DFT results

crystal, space group, system, expt., method, remark, atomic volume [Å³ per atom]
ordered MnSe0.5Te0.5, Pmmn, "biaxial ε_∥ = +3%, (001) plane", -, PET-OMat-S (machine-learned potential), not the ground state, 22.7
Pt2Pb5, R-3m, -, -, DFT (PBEsol), -, 26.4
Pb5S2SeTe2, I4mm, at 6 GPa, -, HSE06 hybrid DFT, -, 27.5
MnRh, Pm-3m, -, volume = 14.10 Å³/atom (diffraction), DFT (PBEsol), -, 13.5
Sr2Ca2Bi2Se, I4/mmm, at 2 GPa, -, PET-OMAD-S (machine-learned potential), -, 33.1
Ti2PtNiSi2, R3m, "ε_[11-20] = +2.4%, uniaxial", -, BLYP, -, 16.6
Ti6In2O, P-3m1, P-3m1 before relaxation, -, r2SCAN meta-GGA, -, 16.2
MnP-type molybdenum monoarsenide, Pnma, "ε_[010] = -0.75%, uniaxial", -, DFT (PBEsol), -, 15.8